Calculated properties

Crystal & Space group & Case & observed & Functional & Result \\
\hline
La4Y2O9 & C2/m & -0.75% biaxial strain in the (100) plane & - & r2SCAN meta-GGA & a 13.81 angstrom; b-axis length 3.820 angstrom; unit-cell parameter c 8.908 angstrom; density 6.351 g/cm3; nearest-neighbor distance averaged over all atoms 2.328 angstrom; min. La–1NN distance 2.334 angstrom \\
barium tantalum zirconium oxide (Ba$_{2}$TaZrO$_{6}$) & P4/mmm, no. 123 & - & - & DFT (PBEsol) & a 4.125 angstrom; unit-cell parameter c 8.280 angstrom; density 7.578 g/cm3; nearest-neighbor distance averaged over all atoms 2.220 angstrom; min. O–1NN distance 2.016 angstrom; longest O bond length in the first coordination shell 2.124 angstrom \\
indium iodide (InI) & - & two-dimensional crystal & - & DFT (PBE) & a 4.941 angstrom; nearest-neighbor distance averaged over all atoms 3.240 angstrom; vertical distance between the top and bottom atoms 3.443 angstrom; min. In–1NN distance 3.240 angstrom; longest In bond length in the first coordination shell 3.499 angstrom \\
PbGe2SnTe5 & P3m1 & - & - & rev-vdW-DF2 & a 4.274 angstrom; unit-cell parameter c 17.22 angstrom; density 6.760 g/cm3; nearest-neighbor distance averaged over all atoms 2.968 angstrom \\
scandium niobium silicide (ScNbSi$_{2}$) & Pmn2$_{1}$, no. 31 & (010) in-plane biaxial strain of -1.2% & - & DFT (PBEsol) & a 3.615 angstrom; b-axis length 6.948 angstrom; unit-cell parameter c 5.067 angstrom; density 5.064 g/cm3; nearest-neighbor distance averaged over all atoms 2.505 angstrom; min. Si–1NN distance 2.389 angstrom \\
nickel titanium oxide (Ni$_{2}$TiO$_{5}$) & C2/c, no. 15 & - & - & PBE+U & a 9.807 angstrom; b-axis length 5.022 angstrom; unit-cell parameter c 7.216 angstrom; conventional-cell β 111.6 degrees \\
strontium zirconium niobium oxide (Sr$_{2}$ZrNbO$_{6}$) & P4/mmm, no. 123 & - & - & r2SCAN meta-GGA & a 4.094 angstrom; unit-cell parameter c 8.196 angstrom; density 5.504 g/cm3; nearest-neighbor distance averaged over all atoms 2.201 angstrom \\
ZnFeCoO4 & P4122 & - & - & PBE+U & a 5.903 angstrom; unit-cell parameter c 8.336 angstrom \\
SnHfSiO$_{6}$ & P2, no. 3 & (001) in-plane biaxial strain of -2% & - & DFT (PBE) & a 5.522 angstrom; b-axis length 6.229 angstrom; unit-cell parameter c 5.829 angstrom; density 3.880 g/cm3; nearest-neighbor distance averaged over all atoms 1.766 angstrom; min. Hf–1NN distance 1.936 angstrom \\
WReS$_{2}$Te$_{2}$ & Pmn2$_{1}$, no. 31 & - & - & r2SCAN+D3(BJ) & a 3.271 angstrom; b-axis length 6.032 angstrom; unit-cell parameter c 13.14 angstrom; density 8.830 g/cm3; nearest-neighbor distance averaged over all atoms 2.499 angstrom \\
In4S5Se & C2 & +0.8% biaxial strain in the (010) plane & - & DFT (PBE) & a 11.75 angstrom; b-axis length 6.637 angstrom; unit-cell parameter c 7.261 angstrom; density 4.916 g/cm3; nearest-neighbor distance averaged over all atoms 2.598 angstrom; min. Se–1NN distance 2.726 angstrom \\
niobium molybdenum oxide (NbMoO$_{5}$) & Amm2, no. 38 & (001) in-plane biaxial strain of -0.75% & - & DFT (PBEsol) & a 3.767 angstrom; b-axis length 3.804 angstrom; unit-cell parameter c 12.99 angstrom; density 4.797 g/cm3; nearest-neighbor distance averaged over all atoms 1.885 angstrom; min. Nb–1NN distance 1.804 angstrom \\
Hf3VS8 & P2/m & -2% uniaxial strain along [010] & - & PBE+D3(BJ) & a 6.131 angstrom; b-axis length 3.450 angstrom; unit-cell parameter c 11.41 angstrom; density 5.801 g/cm3; nearest-neighbor distance averaged over all atoms 2.473 angstrom; min. V–1NN distance 2.404 angstrom \\
AuO2F6 & P-1 & -3% uniaxial strain along [100] & AuO2F6 (P-1): a = 4.933, b = 4.973, c = 5.006 Å (diffraction, on the paper's own axes) & r2SCAN+D3(BJ) & a 4.578 angstrom; b-axis length 4.985 angstrom; unit-cell parameter c 5.136 angstrom; density 5.114 g/cm3; nearest-neighbor distance averaged over all atoms 1.751 angstrom; min. Au–1NN distance 1.915 angstrom \\
niobium molybdenum sulfide (NbMo$_{3}$S$_{8}$) & Pmm2, no. 25 & (010) in-plane biaxial strain of +1.2% & - & r2SCAN+D3(BJ) & a 3.253 angstrom; b-axis length 12.12 angstrom; unit-cell parameter c 5.638 angstrom; density 4.762 g/cm3; nearest-neighbor distance averaged over all atoms 2.418 angstrom; min. S–1NN distance 2.410 angstrom \\
hafnium zirconium titanium oxide (HfZrTi$_{2}$O$_{8}$) & Pm, no. 6 & - & - & DFT (PBE) & a 5.355 angstrom; b-axis length 3.442 angstrom; unit-cell parameter c 7.428 angstrom; density 6.149 g/cm3; nearest-neighbor distance averaged over all atoms 1.981 angstrom; conventional-cell β 103.3 degrees \\
manganese nickel niobium oxide (Mn$_{2}$Ni$_{2}$Nb$_{2}$O$_{9}$) & P-3c1, no. 165 & - & - & PBE+U & a 5.298 angstrom; unit-cell parameter c 14.19 angstrom \\
Cr$_{3}$TaCN$_{3}$ & P3m1, no. 156 & uniaxially strained by -1.6% along [0001] & - & DFT (PBEsol) & a 2.773 angstrom; unit-cell parameter c 10.39 angstrom; density 9.384 g/cm3; nearest-neighbor distance averaged over all atoms 2.033 angstrom; min. N–1NN distance 2.011 angstrom; longest N bond length in the first coordination shell 2.175 angstrom \\
BeLa$_{2}$P$_{2}$Te & P-6m2, no. 187 & - & - & DFT (PBE) & a 4.595 angstrom; unit-cell parameter c 10.56 angstrom; density 4.098 g/cm3; nearest-neighbor distance averaged over all atoms 2.524 angstrom \\
AlInGa4P4As2 & Cm & +1% biaxial strain in the (100) plane & - & DFT (PBEsol) & a 6.816 angstrom; b-axis length 11.97 angstrom; unit-cell parameter c 6.909 angstrom; density 4.350 g/cm3; nearest-neighbor distance averaged over all atoms 2.400 angstrom; min. Al–1NN distance 2.408 angstrom \\
titanium nickel silicide (TiNiSi$_{4}$) & R-3m, no. 166 & - & - & DFT (PBEsol) & a 3.642 angstrom; unit-cell parameter c 22.63 angstrom; density 4.195 g/cm3; nearest-neighbor distance averaged over all atoms 2.352 angstrom \\
cubic perovskite LaAlO$_{3}$ & - & uniaxially strained by -0.8% along [111] & unstrained LaAlO3 (perovskite, Pm-3m): a = 3.78 Å; unstrained LaAlO3 (perovskite, R-3c): density = 6.532 g/cm³ (from unit-cell volume) & r2SCAN meta-GGA & a 3.778 angstrom; density 6.589 g/cm3; nearest-neighbor distance averaged over all atoms 2.044 angstrom; min. Al–1NN distance 1.889 angstrom; longest Al bond length in the first coordination shell 1.889 angstrom; mean transverse normal strain 0.150 % \\
Ga5AlP6 & P3m1 & - & - & DFT (PBE) & a 3.883 angstrom; unit-cell parameter c 19.19 angstrom; density 3.722 g/cm3; nearest-neighbor distance averaged over all atoms 2.382 angstrom; min. Ga–1NN distance 2.382 angstrom; longest Ga bond length in the first coordination shell 2.394 angstrom \\
ordered HgS$_{0.5}$Se$_{0.5}$ & P3m1, no. 156 & - & - & DFT (PBE) & a 4.337 angstrom; unit-cell parameter c 7.104 angstrom; density 7.352 g/cm3; nearest-neighbor distance averaged over all atoms 2.631 angstrom \\
HfZrSi$_{2}$O$_{8}$ & I-4, no. 82 & uniaxially strained by +1% along [001] & - & DFT (PBEsol) & a 4.716 angstrom; unit-cell parameter c 10.54 angstrom; density 6.430 g/cm3; nearest-neighbor distance averaged over all atoms 1.737 angstrom; min. Si–1NN distance 1.658 angstrom; longest Si bond length in the first coordination shell 1.659 angstrom \\
Ti3CN2 & P21/m & -3% biaxial strain in the (001) plane & - & DFT (PBE) & a 5.084 angstrom; b-axis length 2.930 angstrom; unit-cell parameter c 7.534 angstrom; density 5.433 g/cm3; nearest-neighbor distance averaged over all atoms 2.096 angstrom; min. Ti–1NN distance 2.090 angstrom \\
Hf$_{3}$CN$_{2}$ & P6$_{3}$22, no. 182 & - & - & r2SCAN meta-GGA & a 5.481 angstrom; unit-cell parameter c 5.456 angstrom; density 13.46 g/cm3; nearest-neighbor distance averaged over all atoms 2.280 angstrom; min. C–1NN distance 2.279 angstrom; longest C bond length in the first coordination shell 2.279 angstrom \\
WSeTe & Cm & -0.8% biaxial strain in the (001) plane & - & rVV10 & a 28.07 angstrom; b-axis length 3.444 angstrom; unit-cell parameter c 6.019 angstrom; density 9.103 g/cm3; nearest-neighbor distance averaged over all atoms 2.637 angstrom; min. Te–1NN distance 2.741 angstrom \\
K$_{3}$Re$_{2}$OBr$_{10}$ & I4/mmm, no. 139 & - & - & DFT (PBEsol) & a 7.379 angstrom; unit-cell parameter c 17.68 angstrom; density 4.502 g/cm3; nearest-neighbor distance averaged over all atoms 2.567 angstrom; min. O–1NN distance 1.835 angstrom; longest O bond length in the first coordination shell 1.835 angstrom \\
BAlSb$_{2}$ & P-4m2, no. 115 & - & - & DFT (PBE) & a 4.030 angstrom; unit-cell parameter c 5.926 angstrom; density 4.853 g/cm3; nearest-neighbor distance averaged over all atoms 2.443 angstrom; min. B–1NN distance 2.380 angstrom; longest B bond length in the first coordination shell 2.380 angstrom \\
Sb$_{2}$Se$_{3}$ & - & two-dimensional crystal, +4% uniaxial strain along the shortest lattice vector & - & DFT (PBEsol) & a 4.130 angstrom; b-axis length 9.735 angstrom; nearest-neighbor distance averaged over all atoms 2.706 angstrom; vertical distance between the top and bottom atoms 5.986 angstrom; min. Sb–1NN distance 2.616 angstrom; longest Sb bond length in the first coordination shell 2.997 angstrom \\
hafnium zirconium titanium nitride (HfZr$_{2}$TiN$_{4}$) & P2/m, no. 10 & (001) in-plane biaxial strain of +1.2% & - & r2SCAN meta-GGA & a 5.551 angstrom; b-axis length 3.216 angstrom; unit-cell parameter c 5.477 angstrom; density 8.394 g/cm3; nearest-neighbor distance averaged over all atoms 2.237 angstrom; min. N–1NN distance 2.216 angstrom \\